DFT results

compound & observed & functional & remark & highest-frequency Γ mode without LO–TO splitting [cm⁻¹] \\
\hline
diamond cubic Sn & Sn (diamond cubic (alpha-Sn), Fd-3m): highest zone-centre phonon = 198 cm⁻¹ (film, 300 K, Raman spectroscopy) & PBEsol & without LO-TO splitting & 181 \\